DFT results

[PBEsol] GaNi₂As (Pmc2₁), (001) biaxial strain, ε = +1%: volume = 13.3 A^3/atom
[PBE0] AlGa₂SbAs₂ (P3m1): calculated bandgap energy = 1.18 eV
[PET-MAD-S 1.6 (machine-learned potential)] perovskite TaSrNO₂ (I4/mcm), (001) biaxial strain, ε = +1.2%: volume = 13.2 A^3/atom
[HSE06@PBE] CdZnS2 (P-4m2), -3% uniaxial strain along [100]: calculated smallest valence-to-conduction band gap at the same k-point = 2.251 eV
[PBEsol] VN (vanadium mononitride) (P6₃mc), 8 GPa: N(E) within ~0.2 eV of EF = 0.431 states/eV per atom, average vF = 2.314 10⁵ m/s
[PBEsol] NaH (sodium hydride) (Fm3̄m), (001) biaxial strain, ε = -0.5%: volume = 13.7 A^3/atom [experimental value: unstrained NaH (Fm-3m): volume 14.53 Å³/atom (diffraction)]
[PBE+D3(BJ)] AlB2As3 (P-3m1), at 4.5 GPa: calculated bandgap energy = 0.00 eV
[LAK] GaMg₂Li (Fm3̄m): volume = 18.3 A^3/atom [experimental value: volume 17.72 Å³/atom (diffraction)]
[PBEsol] Ni₄FeMn₃ (P4/mmm), (001) in-plane biaxial strain of +2%, no out-of-plane cell relaxation: maximum local spin moment = 3.474 μB, mean in-plane stress σ∥ (positive = tensile) = 6.423 GPa
[r2SCAN] NiPtCoFe₃ (P3m1): N(E) within ~0.2 eV of EF = 0.589 states/eV per atom, degree of spin polarisation around EF = -58.30 %, maximum local spin moment = 2.881 μB
[PBE] fcc palladium: N(E) within ~0.2 eV of EF = 2.244 states/eV per atom, average vF = 2.795 10⁵ m/s, Voigt–Reuss–Hill shear modulus = 43.27 GPa, aggregate Young's modulus Y (VRH) = 119.7 GPa, C11 = 201.5 GPa, C12 = 154.1 GPa [experimental value: shear modulus 48.3 GPa, Young's modulus 117 GPa (fcc), C11 234.1 GPa, C12 176 GPa (cubic, single crystal)]
[PBEsol] α-lead difluoride (Pnma), (001) biaxial strain, ε = +3.6%: unit-cell parameter a = 6.622 Å, b lattice parameter = 3.996 Å, c-axis length = 7.414 Å, crystallographic density Dx = 8.302 g cm⁻³, mean nearest-neighbour (NN) spacing = 2.412 Å, d_min(F–first shell) = 2.380 Å [experimental value: PbF2 (cotunnite (alpha), Pnma): a = 6.447, b = 3.902, c = 7.651 Å (powder, 300 K, Pnma setting, x-ray diffraction, on the paper's own axes); unstrained PbF2 (α, orthorhombic, Pnma): density 8.24 g/cm³]